First-principles data

r²SCAN run on beta-Ca3N2 finished: static dielectric constant = 15.5
revTPSS run on rhombohedral ordered Sc0.4In0.4Ga0.2N (space group #166) finished: m_e* = 0.18 m_0
r²SCAN run on trigonal Ge3N4 (space group #159), +2.4% [11-20] uniaxial strain, lateral dimensions fixed finished: mean nearest-neighbor separation = 1.843 angstrom, minimum first-shell distance around Ge = 1.833 angstrom, maximum first-shell bond length around germanium = 1.867 angstrom
AM05 run on Ti4SiC2S (space group P-6m2) finished: mean atomic volume = 12.3 Å^3/atom
HSE12s+SOC run on orthorhombic Hf2TaWC4 (space group #65) finished: DOS within ~0.2 eV of E_F = 0.254 states/eV per atom
LDA run on tetragonal TiZnBi (space group #139), under +5.4% shear between [110] and [001] finished: DOS within ~0.2 eV of E_F = 0.689 states/eV per atom
GGA-PBEsol run on trigonal Zr2O (space group #164) finished: DOS within ~0.2 eV of E_F = 0.329 states/eV per atom, mean carrier speed at the Fermi energy = 4.792 10⁵ m/s, isotropic shear modulus μ (Hill approximation) = 88.42 GPa, Hill-averaged Young's modulus = 226.8 GPa, elastic stiffness constant C11 = 306.3 GPa, elastic stiffness constant C12 = 95.83 GPa
r²SCAN run on tetragonal TaAsO5 (space group #85) finished: m_e* = 0.66 m_0
HISS run on tetragonal TiPtPdZn (space group #119), in the unit cell of ScPtPdZn finished: DOS within ~0.2 eV of E_F = 0.172 states/eV per atom, mean carrier speed at the Fermi energy = 3.108 10⁵ m/s
TM run on Co2GaGe (space group Fm-3m) finished: net magnetization = 0.33 μ_B/atom
GGA-PBEsol run on rhombohedral Ba2BN2Br (space group #166) finished: polarization-averaged long-wavelength refractive index = 1.962, birefringence (n_e − n_o) = 0.043
r²SCAN run on orthorhombic WMo2 (space group #67) finished: e-ph coupling constant = 0.366, electronic mean free path ℓ at 300 K = 13.45 nm
MACE-MPA-0 (machine-learned potential) run on orthorhombic Ta2WZrC4 (space group #65) finished: isotropic shear modulus μ (Hill approximation) = 199.8 GPa, Hill-averaged Young's modulus = 507.6 GPa, Poisson's ratio ν_H in the Hill approximation = 0.270, longitudinal acoustic velocity (polycrystalline average) = 7.117 km/s, aggregate shear-wave velocity V_S = 3.992 km/s, elastic Debye temperature θ_D = 588.7 K
GGA-PBEsol run on rhombohedral CsGaS2 (space group #166) finished: static dielectric constant = 18.0
r²SCAN+D3(BJ) run on monoclinic TiMo2SnS8 (space group #10) finished: DOS within ~0.4 eV of E_F = 0.391 states/eV per atom, spin polarization around the Fermi energy = 44.58 %, maximum zone-centre phonon frequency ω_max of the modelled cell = 370.1 1/cm, largest atomic spin magnetic moment = 1.220 Bohr magnetons
GLLB-SC run on tetragonal Ga3P2Sb (space group #119) finished: calculated band gap = 0.99 eV [experiment: Ga3P2Sb (alloy, F-43m): band gap 1.65 eV (film)]